First-principles data

NbYAs$_2$Cl$_2$ in P$\bar{6}$m2, No. 187, on the lattice of BiNbAs2Cl2; DFT-LDA; theoretical E$_{gap}$: 0.00 eV
CuZn intermetallic in R$\bar{3}$m, No. 166; r2SCAN+rVV10; theoretical E$_{gap}$: 0.00 eV [experiment: CuZn (Pm-3m): band gap = 0 eV (metallic, no gap)]
ScIn2GaN4 in Cm; DFT (PBE); theoretical E$_{gap}$: 0.85 eV
MgAl intermetallic in P2/m, No. 10, -0.5% uniaxial strain along [001]; DFT-LDA; theoretical E$_{gap}$: 0.00 eV [experiment: unstrained MgAl (phase not stated): band gap = 0 eV (metallic, no gap)]
Al$_2$SeS, freestanding sheet, on the lattice of Ga2SeS; HSE06 hybrid DFT; theoretical E$_{gap}$: 2.82 eV
tin lead selenide SnPb$_3$Se$_4$ in Cmmm, No. 65, +1.5% biaxial strain in the (001) plane; DFT (PBEsol); theoretical E$_{gap}$: 0.00 eV
aluminum indium nitride Al$_6$InN$_7$ in R$\bar{3}$m, No. 166, at 6 GPa; BLYP; theoretical E$_{gap}$: 3.15 eV
BiCuOTe in P4/nmm, No. 129, -1% biaxial strain in the (001) plane; MS2; theoretical E$_{gap}$: 0.00 eV [experiment: unstrained BiCuOTe (P4/nmm): band gap = 0.4 eV (optical measurement)]